Computed values

Q: What does Tersoff (force field) give for GeSi$_{3}$ (Cm) (under uniaxial strain of +1% in the [001] direction)?
A: The strain energy per atom is 0.627 meV per atom and the stress along the uniaxial loading direction (positive for tension) is 0.880 GPa.

Task: estimate the LDA result for HfZrSi$_{2}$O$_{8}$ (I-4m2).
Answer: electron effective mass 1.93 m_e

Q: What does PBE give for Rb$_{2}$PbSnI$_{6}$ (P4/mmm)?
A: The density is 4.106 g/cm³, the average nearest-neighbour interatomic distance is 3.409 Å, the a is 6.337 Å, the cell length c is 12.67 Å and the average of the 12 shortest interatomic distances from the Rb site is 4.481 Å.

Task: estimate the r2SCAN result for La3SnVO8 (Cmcm).
Answer: net magnetic moment μ 0.0 Bohr magnetons per atom

When SrHfO3 (Pnma) is measured, the band gap is 6.1 eV (film, spectroscopic ellipsometry).
Task: estimate the PBE0@PBE result for cubic perovskite strontium hafnate.
Answer: calculated lowest direct bandgap 6.566 eV

Q: What does TPSS give for Ge$_{3}$Si (P-6m2) (under uniaxial strain of -1.5% in the [0001] direction)?
A: The calculated electronic band gap is 0.2 eV.

When unstrained PbSe (Fm-3m) is measured, the zone-centre TO phonon is 44 cm⁻¹ (300 K).
Q: What does PW91 give for rocksalt lead selenide (+1.6% equibiaxial strain in (001)) (remark: without LO-TO splitting)?
A: The highest-frequency Γ mode without LO–TO splitting is 44 1/cm.

Task: estimate the PBE result for In$_{3}$AlSb$_{3}$As (Pm).
Answer: V/N 33 Å3/atom

Task: estimate the PBE result for HfSnSi$_{2}$O$_{8}$ (P2).
Answer: electron effective mass 0.46 m_e

Task: estimate the AM05 result for Zr$_{4}$C$_{3}$N (R-3m) (+0.8% equibiaxial strain in (10-10)).
Answer: electronic DOS in a window of about ±0.2 eV centered on the Fermi energy 0.169 states/eV per atom

Task: estimate the HSE06 result for Li$_{2}$TaVO$_{6}$ (P4/m).
Answer: calculated lowest direct bandgap 2.140 eV

Q: What does r2SCAN give for Co2TiAl4 (Cm) (-2.25% uniaxial strain along [001])?
A: The electronic DOS in a window of about ±0.2 eV centered on the Fermi energy is 0.570 states/eV per atom, the strain energy per atom is 3.363 meV per atom and the stress along the uniaxial loading direction (positive for tension) is -3.461 GPa.

Measurements on SnO2 (P42/mnm) find a band gap of 3.5 eV (approximate).
Q: What does GW (G₀W₀@PBE) give for SnO$_{2}$ (tin dioxide) (P4$_{2}$/nmc)?
A: The calculated lowest direct bandgap is 1.910 eV.

Q: What does WC give for a 2D form of Bi$_{4}$SSe$_{2}$Te$_{3}$ (remark: doubtful)?
A: The VBM depth below vacuum is 5.7 eV.

Task: estimate the LDA result for Ge$_{2}$TiZrO$_{6}$ (P4/mmm) (remark: doubtful: it includes the strain energy of another functional's geometry).
Answer: ΔE$_{f}$ -2.3 eV atom⁻¹

Q: What does PBE+D3(BJ) give for WS2 (P63/mmc) (-1.2% biaxial strain in the (0001) plane)?
A: The strain perpendicular to the (0001) plane is 0.410 %.

Q: What does PBE give for NiAg$_{7}$ (Cmmm)?
A: The ΔE$_{f}$ is 0.1 eV atom⁻¹.

Q: What does PBE give for InGaAlP$_{3}$ (P3m1) (remark: without LO-TO splitting)?
A: The highest-frequency Γ mode without LO–TO splitting is 425 1/cm.

Task: estimate the rev-vdW-DF2 result for Ge$_{4}$SSe$_{3}$ (Pm) (-1% equibiaxial strain in (001)).
Answer: electron effective mass 0.23 m_e

Task: estimate the PBEsol result for MoSn$_{3}$S$_{8}$ (R-3m) (remark: doubtful: differences from other cells or methods may come from unequal k-meshes, smearings or other settings).
Answer: net magnetic moment μ 0.1 Bohr magnetons per atom

Q: What does r2SCAN give for Li$_{2}$CdSb (Fm-3m) (remark: doubtful)?
A: The electronic DOS in a window of about ±0.2 eV centered on the Fermi energy is 0.255 states/eV per atom and the mean Fermi velocity ⟨v$_{F}$⟩ is 10.06 10⁵ m/s.

Task: estimate the LDA result for HInO$_{2}$ (Pa-3) (initialized in the P213 phase).
Answer: relative energy E$_{rel}$ (reference: Pmn21 structure) 28.35 meV per atom

Task: estimate the LDA result for FePtPd$_{2}$Ni$_{4}$ (P4mm).
Answer: net magnetic moment μ 0.8 Bohr magnetons per atom

Task: estimate the SevenNet-0 (machine-learned potential) result for ThNi$_{2}$ (Fd-3m) (fixed ThIr$_{2}$ cell).
Answer: bulk modulus B$_{0}$ 55 GPa

Q: What does HSE06 give for a 2D form of MoO$_{3}$ (molybdenum trioxide) (isotropic in-plane strain of -0.8%)?
A: The calculated electronic band gap is 3.0 eV.

Q: What does SevenNet-l3i5 (machine-learned potential) give for TaMo$_{3}$ (P4/mmm)?
A: The V/N is 16 Å3/atom.

Q: What does PBEsol give for CuCo$_{2}$AlO$_{4}$ (C2/m)?
A: The calculated electronic band gap is 0.0 eV.

Q: What does MACE-MPA-0 (machine-learned potential) give for MgZnO$_{2}$ (I-42d) (+1% equibiaxial strain in (100))?
A: The strain energy per atom is 0.781 meV per atom and the mean in-plane stress (negative in compression) is 0.995 GPa.

Q: What does PBEsol give for Zn$_{8}$S$_{7}$Te (P3m1) (under uniaxial strain of +1.2% in the [11-20] direction)?
A: The strain energy per atom is 0.729 meV per atom and the stress along the uniaxial loading direction (positive for tension) is 1.060 GPa.

Q: What does PBE0@PBE give for Sn$_{2}$S$_{3}$Se (P3m1) (pressurized to 4 GPa)?
A: The calculated lowest direct bandgap is 2.292 eV.

Task: estimate the PBE result for Li2BiNbO6 (R-3) (+0.5% biaxial strain in the (0001) plane).
Answer: electron effective mass 0.73 m_e

Q: What does HSEsol give for Ba$_{4}$Cu$_{2}$O$_{3}$S$_{3}$ (Cm)?
A: The calculated lowest direct bandgap is 0.736 eV.